First-principles data

Within r²SCAN+D3(BJ), Ta substituting for W in WMoSe4 [P-6m2] (1 in 4) is found to have a cell parameter a of 3.324 Å, a lattice parameter c of 12.93 Å, an average bond length at the dopant site (6 nearest neighbors) of 2.559 Å and a volumetric strain based on volume per atom of 0.591 %.
Mn2IrGe [F-43m] was studied in GGA-PBEsol, where its cell parameter a equals 5.854 Å, its density ρ equals 12.41 g/cc, its mean nearest-neighbour distance equals 2.535 Å and its closest atom–atom distance equals 2.535 Å.
PbSiGe2 [R3m, #160] was studied in GGA-PBEsol, where its cell parameter a equals 4.168 Å, its lattice parameter c equals 20.78 Å, its density ρ equals 6.065 g/cc, its mean nearest-neighbour distance equals 2.484 Å and its closest atom–atom distance equals 2.392 Å.
Within GGA-PBE, MoN [P63/mmc] (under -1% of biaxial strain in the (0001) plane) is found to have a cell parameter a of 2.827 Å and a lattice parameter c of 11.48 Å.
Within GGA-PBE, Sn substituting for In in InAl2GaO6 [R3, #146] (1 in 4) is found to have a cell parameter a of 5.086 Å, a lattice parameter c of 13.50 Å, an average bond length at the dopant site (6 nearest neighbors) of 2.221 Å and a volumetric strain based on volume per atom of 0.700 %.
N substituting for O in anatase-type SnO2 [I4_1/amd, #141] (1 in 20) was studied in r²SCAN, where its cell parameter a equals 4.013 Å, its lattice parameter c equals 10.21 Å, its average bond length at the dopant site (3 nearest neighbors) equals 2.118 Å and its volumetric strain based on volume per atom equals 0.725 %.
In experiments on La4Sb3 (I-43d), a = 9.649 Å (powder X-ray diffraction). Within GGA-PBEsol, La4Sb3 [I-43d, #220] is found to have a cell parameter a of 9.568 Å.
Within GGA-PBEsol, Ag substituting for Hf in TiHfO4 [F-43m, #216] (1 in 4) is found to have a cell parameter a of 8.663 Å, an average bond length at the dopant site (4 nearest neighbors) of 1.980 Å and a volumetric strain based on volume per atom of 0.715 %.
Within GGA-PBEsol, an atomically thin sheet of MoReS4 is found to have a cell parameter a of 3.082 Å, a b-axis lattice constant of 5.461 Å, a mean nearest-neighbour distance of 2.380 Å, a z_max − z_min of the atomic positions of 3.297 Å and an average distance from S to its 3 nearest neighbors of 2.397 Å.
Si substituting for As (site 1 of 2) in Ga4As3Bi [Pmm2, #25] (8.33% Si) was studied in GGA-PBEsol, where its cell parameter a equals 4.050 Å, its b-axis lattice constant equals 8.246 Å, its lattice parameter c equals 5.886 Å, its average bond length at the dopant site (4 nearest neighbors) equals 2.397 Å and its volumetric strain based on volume per atom equals -0.523 %.
Sb substituting for Ge (site 1 of 3) in SnGe3Si2N8 [Pm, #6] (1 in 6) was studied in GGA-PBEsol, where its cell parameter a equals 7.837 Å, its b-axis lattice constant equals 3.086 Å, its lattice parameter c equals 8.197 Å, its average bond length at the dopant site (4 nearest neighbors) equals 1.998 Å and its volumetric strain based on volume per atom equals 0.509 %.
C substituting for N (next to 2 In and 4 Sc) in Sc3InN4 [I4/mmm, #139] (25% C) was studied in r²SCAN, where its cell parameter a equals 4.551 Å, its lattice parameter c equals 9.351 Å, its average bond length at the dopant site (6 nearest neighbors) equals 2.308 Å and its volumetric strain based on volume per atom equals 2.666 %.